Computed values

According to PET-OMat-S (machine-learned potential), Co2 V1 [P-3m1] (remark: without LO-TO splitting) has a highest Γ-point phonon frequency of 255 cm-1. At the GFN1-xTB (tight binding) level, 4H-silicon carbide [P6₃mc] (under uniaxial strain of +2% in the [11-20] direction) (remark: without LO-TO splitting) shows a highest Γ-point phonon frequency of 754 cm-1. Measurements on unstrained SiC (3-layer polytype, F-43m) find a highest zone-centre phonon of 795 cm⁻¹ (Raman). According to LDA, barium monogermanide [Cmcm] (remark: without LO-TO splitting) has a highest Γ-point phonon frequency of 197 cm-1. According to PBE, WC-type niobium nitride (+1% (0001) biaxial strain, out-of-plane dimension fixed) (remark: without LO-TO splitting) has a highest Γ-point phonon frequency of 503 cm-1. According to Stillinger-Weber (force field), S5 Te1 Zn6 [P3m1] (remark: without LO-TO splitting) has a highest Γ-point phonon frequency of 455 cm-1. According to PBE, Cd2SeTe [R3m] (remark: without LO-TO splitting) has a highest Γ-point phonon frequency of 165 cm-1. At the PBE level, wurtzite CdS [P63mc] (remark: without LO-TO splitting) shows a highest Γ-point phonon frequency of 280 cm-1. In the lab, CdS (F-43m) shows a highest zone-centre phonon of 246 cm⁻¹ (film, 4.1 nm, 100 K, in situ resonant Raman). At the LDA level, Ba1 Hf1 O6 Sr1 Ti1 [Pmm2] (under biaxial strain of -1.5% in the (001) plane) (remark: without LO-TO splitting) shows a highest Γ-point phonon frequency of 866 cm-1.